HSE06 hybrid DFT run on Ti₄C₃ (space group #12), keeping the V₄C₃ lattice finished: calculated band gap Eg = 0.00 eV
GAM run on GaBa₂O₃Br (space group #129) finished: calculated band gap Eg = 1.81 eV
r2SCAN50 run on K2Na2SnO4 (space group C2/m), on the lattice of K2Na2PbO4 finished: calculated band gap Eg = 5.64 eV
HSEsol run on Ru₂ZrHfSb₂ (space group #115), uniaxial [110] strain of -1.2% finished: calculated band gap Eg = 0.00 eV
optB88-vdW run on ordered Cd₀.₅Zn₀.₅Se (space group #156) finished: calculated band gap Eg = 0.58 eV; vs measured: Cd0.5Zn0.5Se (alloy, F-43m): band gap = 2.1 eV (experimental value quoted from Adachi's 2009 compilation)
HSE06 hybrid DFT run on InB₄NP₄ (space group #160), keeping the InB₄NAs₄ lattice finished: calculated band gap Eg = 1.29 eV
TM run on RuZrBr₆ (space group #157), keeping the ZrRuI₆ lattice finished: calculated band gap Eg = 1.48 eV
HSE06 hybrid DFT run on SnZr₂S₆ (space group #164) finished: calculated band gap Eg = 1.72 eV
HSE06 hybrid DFT run on Nb₂MnO₆ (space group #12) finished: calculated band gap Eg = 3.19 eV
LDA (VWN) run on GaAl2N3 (space group Immm), -0.8% uniaxial strain along [010] finished: calculated band gap Eg = 2.61 eV; vs measured: GaAl2N3 (alloy, P63mc): band gap = 4.87 eV (film, optical transmittance and reflectance)
M08-HX run on Y₂SrF₈ (space group #12) finished: calculated band gap Eg = 12.27 eV
HSE06 hybrid DFT run on MgCd2Be2Te5 (space group I-4m2), +1.12% shear strain between [001] and [110] finished: calculated band gap Eg = 2.45 eV
B1WC run on Ga₂Rb₂SiGe (space group #187), +2% (0001) biaxial strain finished: calculated band gap Eg = 0.69 eV
r2SCAN meta-GGA run on SnSiO4 (space group I-4), +4.5% biaxial strain in the (001) plane, other dimensions held finished: calculated band gap Eg = 3.93 eV
PBEsol+D3 run on InLuB₂O₆ (space group #148), keeping the LuGaB₂O₆ lattice finished: calculated band gap Eg = 4.47 eV
DFT-LDA run on ordered In₀.₅Al₀.₅Cl₃ (space group #5), +1% (001) biaxial strain finished: calculated band gap Eg = 3.50 eV
HSE12s run on Sb₃Ga₂N₄As (space group #160) finished: calculated band gap Eg = 0.00 eV
HSE06 hybrid DFT run on NiPd₂RuGe₂ (space group #115) finished: calculated band gap Eg = 0.00 eV
TASK run on PbBr₂ (space group #225) finished: calculated band gap Eg = 4.19 eV; vs measured: PbBr2 (Pnma): band gap = 4.1 eV (8 K, two-photon excitation spectroscopy)
HSE06 hybrid DFT run on VTi₅CN₅ (space group #156) finished: calculated band gap Eg = 0.00 eV
HISS+SOC run on ordered Ta₀.₅Nb₀.₅As₂ (space group #8), uniaxial [001] strain of +3% (remark: doubtful: so small a gap may close between the k-points) finished: calculated band gap Eg = 0.05 eV
LDA (VWN) run on ZnAgZr (space group #187) finished: calculated band gap Eg = 0.00 eV
GW (G₀W₀@LDA) run on corundum-type In₂S₃ finished: calculated band gap Eg = 1.19 eV; vs measured: In2S3 (I41/amd): band gap = 2.12 eV (powder, optical characterisation)
DFT-LDA run on Al₂CuAg (space group #67) finished: calculated band gap Eg = 0.00 eV
HSE06 hybrid DFT run on SnHfO₄ (space group #65), -0.75% (100) biaxial strain finished: calculated band gap Eg = 4.20 eV
SG4 run on ordered InAs₀.₇₅Sb₀.₂₅ (space group #156) finished: calculated band gap Eg = 0.00 eV
HSE06 hybrid DFT run on SiO₂ (space group #61) finished: calculated band gap Eg = 8.02 eV; vs measured: SiO2 (phase not stated): band gap = 9.0 eV (300 K)
HSE06 hybrid DFT run on SnCu₂Ca₂ (space group #65), keeping the Y₂Cu₂Sn lattice finished: calculated band gap Eg = 0.00 eV
HSE06 hybrid DFT run on CsAcTeSe (space group R3m), -1% uniaxial strain along [11-20] finished: calculated band gap Eg = 2.71 eV
HSE12s run on SnBeLi₂S₄ (space group #82) finished: calculated band gap Eg = 3.76 eV
DFT-LDA run on GaZnCuTi (space group #47), keeping the TiAuZnGa lattice finished: calculated band gap Eg = 0.00 eV
HISS run on Al₂Co₃Zn (space group #123) finished: calculated band gap Eg = 0.00 eV